{"formula": "IrAl", "sg": "P3m1", "case": "substitutional cadmium on the aluminum site (site 2 of 4), doped at 1 in 16, biaxially strained by -3% in the (0001) plane", "xc": "DFT (PBEsol)", "remark": "doubtful: it includes the strain energy of another functional's geometry", "substitution energy [eV]": 2.1}
{"formula": "TaNb3", "sg": "Fm-3m", "xc": "r2SCAN meta-GGA", "remark": "doubtful: it includes the strain energy of another functional's geometry", "alloy formation energy referenced to the Im-3m phases of tantalum and niobium [meV/atom]": -0.851}
{"formula": "ordered Hf0.5Zr0.5O2", "sg": "I41/a", "case": "substitutional copper on the zirconium site, sublattice concentration 1/4", "xc": "r2SCAN meta-GGA", "calculated widest DOS gap near the Fermi level EF [eV]": 3.422, "calculated gap between the highest occupied and lowest unoccupied levels [eV]": 0.326}
{"formula": "Hf2NbN3", "sg": "Immm", "xc": "DFT (PBEsol)", "lattice constant a [Å]": 3.157, "unit-cell edge length b [Å]": 4.442, "cell length c [Å]": 9.493}
{"formula": "H2CrO2", "sg": "Cmc21", "xc": "r2SCAN meta-GGA", "remark": "not the ground state", "electron effective mass [m_0]": 0.59}
{"formula": "Na4ZnCdS4", "sg": "I222", "xc": "r2SCAN meta-GGA", "lattice constant a [Å]": 6.216, "unit-cell edge length b [Å]": 6.584, "cell length c [Å]": 10.91, "theoretical density [g/cm3]": 2.961, "mean nearest-neighbor separation [Å]": 2.539, "shortest interatomic distance d_min [Å]": 2.375}
{"formula": "CuGaPCl", "sg": "I212121", "xc": "DFT (PBEsol)", "bulk modulus K [GPa]": 49}
{"formula": "In3GaP4", "sg": "Pmm2", "case": "Pb substituting for In (site 2 of 2), under +1.5% of biaxial strain in the (001) plane, 1 in 12", "xc": "DFT (PBEsol)", "substitution energy [eV]": 1.4}
{"formula": "ZrHf2O6", "sg": "C222", "xc": "r2SCAN meta-GGA", "lattice constant a [Å]": 6.138, "unit-cell edge length b [Å]": 10.70, "cell length c [Å]": 6.763, "theoretical density [g/cm3]": 4.070, "mean nearest-neighbor separation [Å]": 1.940, "mean bond length at the Zr site for 4-fold coordination [Å]": 1.961}
{"formula": "ε-AuSn2 (001)", "case": "17.7 Å thin film", "xc": "DFT (PBEsol)", "electron work function [eV]": 4.3}
{"formula": "ZrMoS4", "sg": "P-6m2", "case": "neutral sulfur vacancy (next to 3 Mo), periodic cell with 54 atoms", "xc": "PBE+D3(BJ)", "DOS near EF (about ±0.4 eV) [states/eV per atom]": 0.241}
{"formula": "ordered Mg0.2Zn0.8S", "sg": "R3m", "xc": "DFT (PBE)", "enthalpy of formation [eV per atom]": -0.9}
{"formula": "VRuN (100)", "sg": "I-4m2", "case": "6.1 Å thin film", "xc": "DFT (PBE)", "E_surf [J m-2]": 1.6}
{"formula": "SnGeSSe", "sg": "Pmc21", "case": "sheet, 1 layer", "xc": "rev-vdW-DF2", "remark": "doubtful", "electron affinity [eV]": 4.0}
{"formula": "PtNiGe", "sg": "Pmmn", "xc": "vdW-DF-C09", "calculated Eg [eV]": 0.0}
{"formula": "MgInAlO4 (11-20)", "sg": "R3m", "case": "6.6 Å thin film", "xc": "DFT (PBEsol)", "valence band maximum below the vacuum level [eV]": 5.9}
{"formula": "YSc4GaN6", "sg": "C2", "xc": "DFT (PBE)", "lattice constant a [Å]": 5.581, "unit-cell edge length b [Å]": 9.656, "cell length c [Å]": 5.591, "theoretical density [g/cm3]": 4.939, "mean nearest-neighbor separation [Å]": 2.227, "∠(a, c) of the conventional cell [deg]": 109.5}
{"formula": "D022 CrNi3 (100)", "case": "3.5 Å thin film", "xc": "DFT (PBEsol)", "remark": "not the ground state", "mean nearest-neighbor separation [Å]": 2.374, "z_max − z_min of the slab's atomic positions [Å]": 1.708, "shortest interatomic distance d_min [Å]": 2.366}
{"formula": "Bi2O2Se", "sg": "I4/mmm", "case": "neutral selenium vacancy, periodic cell with 25 atoms", "xc": "DFT (PBEsol)", "mean radial displacement of the defect's first coordination shell (positive outward) [Å]": 0.013, "displacement d_max of the most displaced host atom [Å]": 0.035}
{"formula": "GeSb2S2Te2", "sg": "R3m", "case": "sheet, 1 layer", "xc": "rev-vdW-DF2", "remark": "doubtful", "electron affinity [eV]": 5.0}
{"formula": "HgMg4Te5", "sg": "I-4", "xc": "DFT (PBEsol)", "calculated Eg [eV]": 1.6}
{"formula": "YPtSn", "sg": "F-43m", "xc": "DFT (PBEsol)", "Poisson's ratio (Voigt–Reuss–Hill average)": 0.358, "longitudinal sound speed in the polycrystalline material [km s⁻¹]": 3.959, "aggregate shear-wave velocity VS [km s⁻¹]": 1.861, "θD from the mean sound velocity [K]": 217.4}
{"formula": "rutile GeO2", "sg": "P42/mnm", "case": "(101) surface, 12.1 Å film", "xc": "HSE06@PBE", "electron affinity [eV]": 5.0}
{"formula": "L10 NiPt", "sg": "P4/mmm", "measured": "NiPt (disordered, Fm-3m): saturation moment per atom 0.25 μB (disordered, vibrating sample magnetometer)", "xc": "DFT (PBEsol)", "total magnetic moment per atom [μB per atom]": 0.5}
{"formula": "BN", "sg": "Fmm2", "measured": "BN (F-43m): volume 5.91 Å³/atom (diffraction)", "xc": "optB88-vdW", "atomic volume [Å3/atom]": 9}
{"formula": "MnP-type NiSi", "sg": "Pnma", "measured": "formation enthalpy -85.772 kJ/mol", "xc": "DFT (PBEsol)", "remark": "doubtful: it includes the strain energy of another functional's geometry", "enthalpy of formation [eV per atom]": -0.6}
{"formula": "Sr2ZrSnO6", "sg": "I4/m", "xc": "SevenNet-0+D3(BJ) (machine-learned potential)", "atomic volume [Å3/atom]": 14}
{"formula": "Y2O2Te (100)", "sg": "I4/mmm", "case": "3.9 Å thin film", "xc": "DFT-LDA", "remark": "doubtful: it includes the strain energy of another functional's geometry", "E_surf [J m-2]": 1.1}
{"formula": "WC-type NbN", "case": "neutral niobium vacancy, periodic cell with 36 atoms", "xc": "DFT (PBE)", "DOS near EF (about ±0.4 eV) [states/eV per atom]": 0.215}
{"formula": "HfSnSi2O8", "sg": "I-4m2", "case": "neutral silicon vacancy (site 1 of 2), 36-atom cell, chemical potentials of the pure elements", "xc": "RPBE", "remark": "doubtful: it includes the strain energy of another functional's geometry", "defect formation enthalpy ΔHf [eV]": 13.8}
{"formula": "ordered Hf0.6Ti0.4N", "sg": "C2/m", "case": "substitutional phosphorus on the nitrogen site (site 1 of 3), sublattice concentration 1/15", "xc": "SevenNet-0 (machine-learned potential)", "substitution energy [eV]": 2.6}
{"formula": "Ba2As2Se5", "sg": "P21", "case": "neutral As vacancy (site 1 of 4), 36-atom cell, from the pure elements", "xc": "SevenNet-0 (machine-learned potential)", "defect formation enthalpy ΔHf [eV]": 0.9}